Computed values

| compound | space group | system | theory | remark | result | expt. |
|---|---|---|---|---|---|---|
| CoPt2NiSi2 | R3m, rhombohedral | (0001) biaxial strain, ε = +1.5% | r2SCAN | - | mean density of states in a window of roughly ±0.2 eV centred on EF 0.330 states/eV per atom; elastic strain energy 5.021 meV atom⁻¹; average in-plane stress (tensile positive) 3.764 GPa | - |
| Ta4VN5 | P-6m2, hexagonal | - | SevenNet-l3i5 (machine-learned potential) | - | VRH shear modulus G 95.22 GPa; VRH-averaged elastic modulus E 261.0 GPa; elastic tensor component C11 536.2 GPa; elastic tensor component C12 263.1 GPa; elastic tensor component C13 171.9 GPa; elastic tensor component C33 744.1 GPa | - |
| rock-salt calcia | Fm-3m, cubic | +3% axial strain in the [110] direction | TASK | - | calculated VBM–CBM gap 5.20 eV | unstrained CaO (Fm-3m): band gap = 6.9 eV (direct, from optical data) |
| TiNb2RuN2 | Imm2, orthorhombic | - | PBEsol | - | incompressibility 245 GPa | - |
| α-elemental tin | - | - | SCAN | - | mean density of states in a window of roughly ±0.4 eV centred on EF 0.089 states/eV per atom | - |
| Mn3Mg2STe4 | R3m, rhombohedral | - | SevenNet-l3i5 (machine-learned potential) | not the ground state | average volume per atom 30.7 Å³/atom | - |
| Pd2In3 | P-3m1, trigonal | -1% axial strain in the [11-20] direction | HSE06 | - | mean density of states in a window of roughly ±0.2 eV centred on EF 0.234 states/eV per atom; elastic strain energy 0.625 meV atom⁻¹; longitudinal stress in uniaxial tension (+) or compression (−) -1.031 GPa | - |
| LiAlTe2 (lithium aluminum ditelluride) | P3m1, trigonal | - | HSE06 | - | average volume per atom 26.2 Å³/atom | - |
| B4AlPSb4 | R3m, rhombohedral | - | WC | - | average volume per atom 18.7 Å³/atom | - |
| FePt4 | I4/m, tetragonal | - | BLYP | doubtful: it includes the strain energy of another functional's geometry | E_form -0.09 eV atom⁻¹ | - |
| TiCoNiGa | I-4m2, tetragonal | at 4 GPa | PBEsol | - | average volume per atom 11.8 Å³/atom | - |
| BiAlF6 | R-3, rhombohedral | - | GAM | - | calculated minimum direct band gap 5.681 eV | - |
| BBr3 | P63/m | at 4 GPa | vdW-DF-cx | - | lowest q = 0 optical phonon frequency ν_opt (minus sign if imaginary) 59.14 cm^-1 | - |
| CoSiSO2 | Pmc21 | at 4 GPa | MS-B86bl | - | maximum atom-resolved spin moment 1.005 μB | - |
| Mo2Cr3Fe | R-3m, rhombohedral | at 12 GPa | LDA | - | mean density of states in a window of roughly ±0.2 eV centred on EF 1.350 states/eV per atom | - |
| geikielite (MgTiO3) | R-3 | -3.6% uniaxial strain along [1-100] | PBEsol | - | εs 18.5 | unstrained MgTiO3 (R-3): static permittivity = 17 (ceramic, at 1 MHz) |
| NaZnCl3 | R-3, rhombohedral | - | HSE06 | - | calculated VBM–CBM gap 5.57 eV | - |
| α-silver gallate | - | (0001) biaxial strain, ε = -3% | DD-r2SCANH | - | calculated minimum direct band gap 3.562 eV | unstrained AgGaO2 (Pna21): band gap = 2.19 eV (powder) |
| CdHgZn2Te4 | Amm2, orthorhombic | - | PBEsol | - | E_form -0.32 eV atom⁻¹ | - |
| Sr2La2Ag2SeS5 | Cm, monoclinic | - | r2SCAN | - | average volume per atom 25.7 Å³/atom | - |
| MoCu4Al3 | P4/mmm | - | LDA | - | calculated VBM–CBM gap 0.00 eV | - |
| Cd5ZnS4Te2 | P3m1, trigonal | - | r2SCAN | - | lattice parameter a 4.256 angstrom; c lattice constant 20.99 angstrom; density ρ 5.099 g cm⁻³; mean nearest-neighbor separation 2.560 angstrom | - |
| V3TiRh2 | P4mm, tetragonal | - | PBEsol | - | lowest q = 0 optical phonon frequency ν_opt (minus sign if imaginary) 105.0 cm^-1 | - |
| GaAl4N5 | R3m | - | PBEsol | doubtful | lattice thermal conductivity κL along c at 300 K 58.12 W/(m K) | - |
| Li7TaO6 | R3, rhombohedral | +2.4% (0001) biaxial strain, out-of-plane dimension fixed | r2SCAN | - | elastic strain energy 7.224 meV atom⁻¹; average in-plane stress (tensile positive) 4.970 GPa | - |
| Hf2NbSi | P4/mmm | - | HISS | - | calculated VBM–CBM gap 0.00 eV | - |
| Cd2Sn2SeTe3 | R3m, rhombohedral | - | HSE06 | doubtful: it includes the strain energy of another functional's geometry | E_form -0.37 eV atom⁻¹ | - |
| BaSnO3 (barium tin oxide) | R-3, rhombohedral | - | PBEsol | - | average volume per atom 16.0 Å³/atom | BaSnO3 (Pm-3m): volume = 13.87 Å³/atom (diffraction) |
| MgSO4 (magnesium sulphate) | F-43m, cubic | - | RPA@r2SCAN | - | E − E(Cmcm) 97.00 meV atom⁻¹ | - |
| InAl3PSb3 | R3m | - | PBEsol | - | incompressibility 56 GPa | - |
| Cu2Sn3 | P-3m1 | - | HSE06 | - | mean density of states in a window of roughly ±0.2 eV centred on EF 0.378 states/eV per atom | - |
| In2Si2O7 | C2/m | - | PBEsol | - | lowest q = 0 optical phonon frequency ν_opt (minus sign if imaginary) 106.3 cm^-1 | - |